Simulation summary

At the N12 level, a (110) film of TiRh8 (parent-cubic {100} orientation, with a thickness of about 11 Å) shows a calculated bandgap energy of 0.00 eV.
At the HSE06 level, triclinic Y4AlGa3O12 (space group P-1) shows a calculated bandgap energy of 6.25 eV.
At the r2SCAN+SOC level, the monoclinic Sc2CrF8 (110) surface (space group C2/m) (slab thickness = 5.1 Å) shows a calculated bandgap energy of 1.92 eV.
At the HSE06 level, the orthorhombic Cd2SSe (100) surface (space group Pmmn) (slab thickness = 3.9 Å) shows a calculated bandgap energy of 1.86 eV.
Experiment gives bulk Cu2SiS3 (Cc) a band gap of 2.56 eV (powder). At the r²SCAN level, the monoclinic Cu2SiS3 (010) surface (space group Cc) (slab thickness = 5.5 Å) shows a calculated bandgap energy of 0.00 eV.
At the mTASK level, orthorhombic Ta3Pd (space group Cmmm) shows a calculated bandgap energy of 0.00 eV.
According to AM05, tetragonal NiCu (space group I41/amd) has a calculated bandgap energy of 0.00 eV.
According to sX-LDA, the (001) surface of Rb2CdF4 (space group I4/mmm) (6.9 Å film) has a calculated bandgap energy of 6.04 eV.